Simulation summary

- HP-Bi2O3: r2SCAN meta-GGA harmonic average of the effective mass of holes over crystal directions 1.107 m0
- wurtzite CdO, input geometry: Cmc2_1, No. 36: r2SCAN meta-GGA VRH shear modulus G 15.50 GPa, Hill Young's modulus EH 44.23 GPa, elastic stiffness constant C11 141.4 GPa, elastic stiffness constant C12 109.6 GPa, elastic stiffness constant C13 93.60 GPa
- ordered TiS0.5Se1.5 (Pmm2, no. 25): DFT-LDA (remark: doubtful: it includes the strain energy of another functional's geometry) ΔHf -1.04 eV atom⁻¹
- Mn3CdSe2Te2 (R3m, no. 160), pressurized to 2 GPa: HSE06 hybrid DFT (remark: not the ground state) largest atomic spin magnetic moment 4.630 μB
- Sn4Ga2S (C2/m): PET-OMat-S (machine-learned potential) (remark: without LO-TO splitting) highest-frequency Γ mode without LO–TO splitting 185 cm⁻¹
- BiScTe (P4/nmm, no. 129): DFT (PBEsol) lowest zone-centre optic mode frequency (negative when imaginary) 39.75 cm⁻¹
- BiOsCa2O6 (R-3, no. 148): r2SCAN meta-GGA density ρ 6.899 g/cc, mean NN distance 2.085 Å, a-axis lattice constant 5.883 Å, length of lattice vector c 13.86 Å, mean Ca-site bond distance (CN = 9) 2.709 Å
- MgZnS2 (P1), Cm order: HSE06 hybrid DFT calculated energy gap 3.85 eV
- TaHf5SiC3 (P3m1, no. 156): PET-OMat-S (machine-learned potential) ΔHf -0.54 eV atom⁻¹
- Zn2Cd2SSe3 (P-421m): SevenNet-0+D3(BJ) (machine-learned potential) ΔHf -0.65 eV atom⁻¹
- RuCs2F6 (P-3m1, no. 164): DFT (PBEsol) (remark: without LO-TO splitting) highest-frequency Γ mode without LO–TO splitting 574 cm⁻¹
- Ni3Pt3GeSi2 (I-4m2, no. 119), pressurized to 4 GPa: DFT (PBEsol) volume per atom 13.9 Å3/atom
- BiSn3Rh6Sr (P-6m2, no. 187): PET-OMAD-S (machine-learned potential) compression modulus 143 GPa
- C34H42N6NiS4 (P-1, no. 2), pressurized to 0.5 GPa: rVV10 (remark: doubtful: the cell isn't fully relaxed) volume per atom 9.6 Å3/atom; vs measured: C34H42N6NiS4 (P-1) at ambient pressure: volume = 10.96 Å³/atom (296 K, diffraction)
- Pt7Co2 (P-31m, no. 162), at the lattice parameters of Rh2Pt7: BLYP calculated energy gap 0.00 eV
- Cr5NiSe8 (P2/m), on the lattice of Cr5NiS8: PBEsol+DMFT largest lasting magnetic moment of any d shell in the paramagnetic regime 3.079 μB, highest instantaneous on-site magnetic moment of the d electrons 3.351 μB
- ordered Sc2In0.5Ga0.5N (P-6m2, no. 187): HSE06 hybrid DFT calculated energy gap 0.00 eV
- CF3I (Cmce, no. 64), pressurized to 1 GPa: r²SCAN+rVV10 electron band mass 6.78 m0
- Ag6Au2Sb (Immm, no. 71): r²SCAN+SOC (remark: doubtful) electronic density of states near the Fermi level (within about 0.2 eV) 0.243 states/eV per atom
- C11b Cr2Al (I4/mmm), -1% uniaxial strain along [100]: HSE12 electronic density of states near the Fermi level (within about 0.2 eV) 0.388 states/eV per atom, avg. Fermi velocity vF 5.667 10⁵ m/s
- Pd2ZrSb (P6_3/mmc, no. 194): r2SCAN meta-GGA electronic density of states near the Fermi level (within about 0.2 eV) 0.572 states/eV per atom, VRH shear modulus G 41.36 GPa, Hill Young's modulus EH 113.5 GPa, elastic stiffness constant C11 221.3 GPa, elastic stiffness constant C12 154.9 GPa, elastic stiffness constant C13 103.7 GPa
- O1-NiO2 (P-3m1), started as P-3m1: r²SCAN+rVV10 volume per atom 9.6 Å3/atom
- ZnCu2Ca2O2S2 (I4/mmm, no. 139), +3% biaxial (100) strain at constant perpendicular cell length: HSE06 hybrid DFT calculated energy gap 2.09 eV
- C2HCl5 (Pnma, no. 62), pressurized to 1 GPa: HSE06+D3 calculated energy gap 6.25 eV
- Cu3As2O8 (P-1, no. 2), uniaxially strained by -2.25% along [100]: HSE06 hybrid DFT (remark: not the ground state) longest As–X distance (X = first-shell neighbor) 1.716 Å, ⟨ε⊥⟩ 0.774 %
- CdBr2, sheet: r2SCAN meta-GGA electron affinity χ 3.69 eV
- ordered WVS2.5Te1.5 (Pm, no. 6): PBEsol+DMFT largest lasting magnetic moment of any d shell in the paramagnetic regime 0.446 μB, highest instantaneous on-site magnetic moment of the d electrons 1.885 μB, m*/m_band 1.250
- Ga6K (Pm-3m, no. 221): DFT (PBEsol) (remark: without LO-TO splitting) highest-frequency Γ mode without LO–TO splitting 350 cm⁻¹
- chalcopyrite AlLiTe2: GLLB-SC calculated energy gap 3.95 eV
- Al2B4SbAs5 (Cm, no. 8): SevenNet-l3i5 (machine-learned potential) volume per atom 17.3 Å3/atom
- ordered TiCo2Ga0.5Al0.5 (I-4m2, no. 119): DFT (PBEsol) net magnetization 0.19 μB/atom
- In2GaFe5 (P4/mmm, no. 123), pressurized to 15 GPa: PBEsol+DMFT largest lasting magnetic moment of any d shell in the paramagnetic regime 2.552 μB, highest instantaneous on-site magnetic moment of the d electrons 2.758 μB